Simulation summary

formula & space group & case & theory & result & experimental value \\
\hline
O$_{5}$SSi & I2$_{1}$2$_{1}$2$_{1}$, no. 24 & - & DFT-r2SCAN & net moment 0.0 μB/atom & - \\
LiAlO2 & R-3m & - & DFT-r2SCAN & calculated least direct gap 7.18 eV & - \\
rhombohedral bismuth iron oxide & - & - & DFT-PBE & largest atomic moment 3.48 μB; magnetisation 0.00 T; lead of parallel spins over the best other order -362 meV per magnetic atom & ordered moment 3.7 μB (perovskite, for Fe, neutron diffraction); BiFeO3 (R3c): saturation magnetisation 0.01488 T (film, 298 K, weak ferromagnetism, maximum field 2387 kA/m) \\
CoNiO$_{6}$V$_{2}$ & P1, no. 1 & - & r²SCAN+rVV10 & largest atomic moment 2.46 μB; magnetisation 0.36 T; lead of parallel spins over the best other order 23.6 meV per magnetic atom & - \\
disodium telluride (Na$_{2}$Te) & Fm-3m, no. 225 & - & r²SCAN+rVV10 & volume 32 Å³/atom & volume 32.60 Å³/atom (diffraction) \\
FeZrCl6 & P-31c & - & DFT-PBEsol & width W of the frontier d bands 0.89 eV; strongest hopping in the frontier d bands 0.034 eV; spread of the frontier d orbitals' levels 0.75 eV & - \\
cadmium orthovanadate (Cd$_{3}$V$_{2}$O$_{8}$) & C2/m, no. 12 & - & DFT-r2SCAN & calculated band gap 2.9 eV & - \\
rubidium orthoborate (Rb$_{3}$BO$_{3}$) & Cmcm, no. 63 & NSP calculation & DFT-PBE & density 3.20 g/cm³; cohesive energy 4.43 eV/atom & - \\